{"formula": "AlAgSc", "sg": "P6̄2m", "xc": "DFT (r2SCAN)", "formation energy [eV per atom]": -0.4}
{"formula": "PuCe₂Rb₃Se₆", "sg": "C2/m", "xc": "r²SCAN+rVV10", "nearest neighbours (Pu–Se) [Å]": 2.95, "nearest neighbours (Ce–Se) [Å]": 2.99, "nearest neighbours (Rb–Se) [Å]": 3.43}
{"formula": "KSrF3", "sg": "Pnma", "xc": "DFT (r2SCAN)", "distance to the next valence band [eV]": 0.00}
{"formula": "MgCm2IrO6", "sg": "P21/c", "xc": "DFT (r2SCAN)", "plasma frequency [eV]": 0.36, "rms Fermi velocity [×10⁵ m/s]": 0.81, "resistivity times mean free path [×10⁻¹⁶ Ω m²]": 345, "lowest plasma frequency [eV]": 0.26, "highest plasma frequency [eV]": 0.47, "resistivity times mean free path along best axis [×10⁻¹⁶ Ω m²]": 226}
{"formula": "SnMnTl₂Te₄", "sg": "I4̄2m", "xc": "hybrid DFT (HSE06)", "theoretical band gap [eV]": 0.9}
{"formula": "CsV₃O₁₂Te₂", "sg": "P6₃", "xc": "DFT (r2SCAN)", "distance to the next valence band [eV]": 0.00}
{"formula": "Co₃SrSi₇", "sg": "R3̄c", "xc": "DFT (r2SCAN)", "mean interband ε2 from 800 to 2500 nm": 19}
{"formula": "In₂Cd₂PtRhLi₂", "sg": "P4̄m2", "xc": "DFT (r2SCAN)", "states at Fermi level with spin-orbit coupling [per eV per atom]": 0.33}
{"formula": "Ni5PdSe12", "sg": "C2/m", "xc": "r²SCAN+rVV10", "volume [Å³ per atom]": 19}
{"formula": "Ag₅CsTe₃", "sg": "P4₂/mnm", "xc": "r²SCAN+rVV10", "electron density of states mass [m_e]": 0.24, "effective density of conduction states at 300 K [per cm³]": 3e+18, "distance to the next conduction band [eV]": 0.73, "hole mass [m_e]": 0.50, "hole density of states mass [m_e]": 1.2, "effective density of valence states at 300 K [per cm³]": 3.2e+19}
{"formula": "C₁₀H₇F₂MnO₂", "sg": "P1̄", "xc": "hybrid DFT (HSE06)", "theoretical least direct gap [eV]": 4.72, "theoretical band gap with spin-orbit coupling [eV]": 4.68}
{"formula": "RbK2Sn2Br7", "sg": "Imm2", "xc": "r²SCAN+rVV10", "hole mass (along a) [m_e]": 0.20, "hole mass (along c) [m_e]": 1.3}
{"formula": "GaScMgCl₆", "sg": "P3̄1c", "xc": "r²SCAN+rVV10", "electron effective mass [electron masses]": 3.20}
{"formula": "Cu₉O₂₀P₄H₂", "sg": "P1̄", "xc": "r²SCAN+U", "volume [Å³ per atom]": 11, "measured": "volume 10.77 Å³/atom (297 K, diffraction)"}
{"formula": "LaMnS3", "sg": "Pnma", "xc": "DFT (r2SCAN)", "states at the Fermi level per eV per atom of its element (La 5d)": 0.029, "states at the Fermi level per eV per atom of its element (La 4f)": 0.009, "states at the Fermi level per eV per atom of its element (Mn 3d)": 0.11, "states at the Fermi level per eV per atom of its element (S 3p)": 0.096}
{"formula": "GaPt₂Sr", "sg": "R3̄m", "xc": "DFT (r2SCAN)", "theoretical band gap with spin-orbit coupling [eV]": 0.00}
{"formula": "Ni₁₁Zn₂O₁₃", "sg": "Immm", "xc": "hybrid DFT (HSE06)", "theoretical band gap [eV]": 4.1}
{"formula": "Ni₈TiSc₃", "sg": "R3m", "xc": "DFT (r2SCAN)", "reflectance (450 nm) [%]": 55, "reflectance (550 nm) [%]": 64, "reflectance (633 nm) [%]": 72, "reflectance (650 nm) [%]": 74}
{"formula": "PdC10N2H8I2Cl2", "sg": "P-1", "xc": "hybrid DFT (HSE06)", "theoretical band gap [eV]": 3.6}
{"formula": "Ag₃TeS₃I", "sg": "R3m", "xc": "r²SCAN+rVV10", "theoretical band gap [eV]": 1.3}
{"formula": "α-(UO₂)₂(C₂O₄)(OH)₂·2H₂O", "xc": "r²SCAN+rVV10", "elastic constant (C24) [GPa]": -1.8, "elastic constant (C25) [GPa]": -5.9, "elastic constant (C26) [GPa]": -10.2, "elastic constant (C34) [GPa]": 3.0, "elastic constant (C35) [GPa]": -33.1, "elastic constant (C36) [GPa]": -11.2}
{"formula": "ScFe₂Ba₃O₉", "sg": "P3̄m1", "xc": "r²SCAN+U", "magnetic moment [μB per atom]": 0.5}
{"formula": "Sc₂NH₂", "sg": "P3̄m1", "xc": "DFT (r2SCAN)", "colour CIELAB (L*)": 59, "colour CIELAB (a*)": 3, "colour CIELAB (b*)": 1, "colour CIELAB (C*)": 3}
{"formula": "Al₂Au₂Ba₃", "sg": "Immm", "xc": "DFT (r2SCAN)", "states at the Fermi level [per eV per atom]": 0.64}